Computed values

Within HSE06, tetragonal FePtCu2 (P4mm) (with the lattice vectors of FeNiCu2) is found to have a calculated electronic band gap of 0.0 eV.

Within r²SCAN, InGa3P2Sb2 (P-4m2) (-3% biaxial strain in the (001) plane, other dimensions held) (remark: without LO-TO splitting) is found to have a highest phonon wavenumber at q = 0 (without LO–TO splitting) of 353 cm^-1.

monoclinic Hf4InGa (C2/m) was studied in HSE06, where its average volume per atom equals 21 Å³ per atom.

Rh3PtAl4 (Pmmm) (at 1.5 GPa) was studied in PBEsol+DMFT, where its maximum long-time d-shell magnetic moment in the paramagnetic phase equals 0.041 Bohr magnetons, its largest instantaneous d-shell magnetic moment equals 1.114 Bohr magnetons and its quasiparticle mass enhancement 1/Z equals 1.053.

monoclinic CaScLiS3 (C2/m) was studied in GGA-PBEsol, where its hole conductivity effective mass (directional harmonic mean) equals 0.584 m_e, its isotropic shear modulus μ (Hill approximation) equals 41.07 GPa, its VRH Young's modulus equals 102.2 GPa, its Voigt-Reuss-Hill Poisson ratio ν_VRH equals 0.244 and its polycrystalline longitudinal sound velocity equals 6.618 km/s.

monoclinic InGa2AlN2As2 (Pm) was studied in HSE06, where its average volume per atom equals 17 Å³ per atom.

cubic platinum dinitride (Pa-3) (biaxially strained by +0.8% in the (001) plane) was studied in r²SCAN, where its density equals 13.05 g/cm3, its average distance from each atom to its closest neighbor equals 1.639 angstrom, its minimum first-shell distance around N equals 1.418 angstrom, its distance from N to its farthest first-shell neighbor equals 1.418 angstrom and its out-of-plane strain ε_⊥ for the (001) orientation equals -0.198 %.

monoclinic KBiO2 (C2/c) (biaxially strained by +2% in the (010) plane) was studied in mTASK, where its calculated electronic band gap equals 3.1 eV.

cubic RuPtGaAl (F-43m) was studied in vdW-DF, where its average volume per atom equals 15 Å³ per atom.

tetragonal Ru2CuAl (P4/mmm) was studied in M06-SX, where its N(E) within ~0.2 eV of E_F equals 0.368 states/eV per atom and its mean Fermi velocity ⟨v_F⟩ equals 7.631 10⁵ m/s.

Within MS-PBEl, Ag3In (I4/mmm) is found to have an average volume per atom of 18 Å³ per atom. As measured, Ag3In (Pm-3m) has a volume of 17.79 Å³/atom (diffraction).

Ba2CrO4 (I4/mmm) (on the lattice of Ba2MoO4) was studied in PBEsol+DMFT, where its calculated electronic band gap equals 0.0 eV.

Si4GeSn3 (P2) (+2.4% uniaxial strain along [001], other dimensions held) was studied in HSE06 (remark: doubtful), where its calculated E_g (direct) equals 0.219 eV.

Within HSE06, tetragonal barium trisulfide (P-421m) is found to have a calculated E_g (direct) of 2.487 eV. Experimentally, BaS3 (P-421m) has an optical gap of 2.6 eV (give or take 0.1, at room temperature, from a Tauc plot of transmittance, on a polycrystalline film).

orthorhombic elemental chlorine (Cmce) (4 GPa) was studied in BLYP+D3, where its average volume per atom equals 23 Å³ per atom. As measured, Cl (Cmce) at ambient pressure has a volume of 27.53 Å³/atom (22 K, diffraction).

tetragonal CuPO2 (I-42d) was studied in GGA-PBEsol (remark: without LO-TO splitting), where its highest phonon wavenumber at q = 0 (without LO–TO splitting) equals 401 cm^-1.

Within r²SCAN, hexagonal YScCO (P63mc) (with the lattice vectors of YAlCO) is found to have a static relative permittivity of 16.

Within HSE06, cubic Au4In7Cu (P-43m) is found to have a ΔH_f of -0.2 eV per atom.

orthorhombic Rb3KI4 (Cmmm) (biaxially strained by -2% in the (001) plane) was studied in rVV10, where its calculated electronic band gap equals 3.4 eV.

tetragonal LuB2C2 (P4/mbm) was studied in GGA-PBEsol, where its phonon-limited basal-plane resistivity at 300 K equals 15.65 micro-ohm cm, its 300 K lattice-scattering resistivity along c equals 16.71 micro-ohm cm, its electron-phonon coupling constant λ equals 0.455 and its electron mean free path at 300 K equals 10.79 nm.

Within HISS+SOC, trigonal Sn7Ge9 (P3m1) is found to have a calculated electronic band gap of 0.0 eV.

Within GGA-PBEsol, cubic MgPt6Pd (Fm-3m) is found to have an average volume per atom of 15 Å³ per atom.

Within HLE17, monoclinic Ca2BiNbO6 (C2/m) is found to have a hole conductivity effective mass (directional harmonic mean) of 0.617 m_e.

β-elemental tin (I41/amd) (biaxially strained by -1% in the (110) plane) was studied in LDA (remark: without LO-TO splitting), where its highest phonon wavenumber at q = 0 (without LO–TO splitting) equals 137 cm^-1. As measured, Sn (β-Sn, I41/amd) has a highest zone-centre phonon of 126.6 cm⁻¹ (Γ5 mode, zero-pressure value of fit to pressure data, Raman spectroscopy).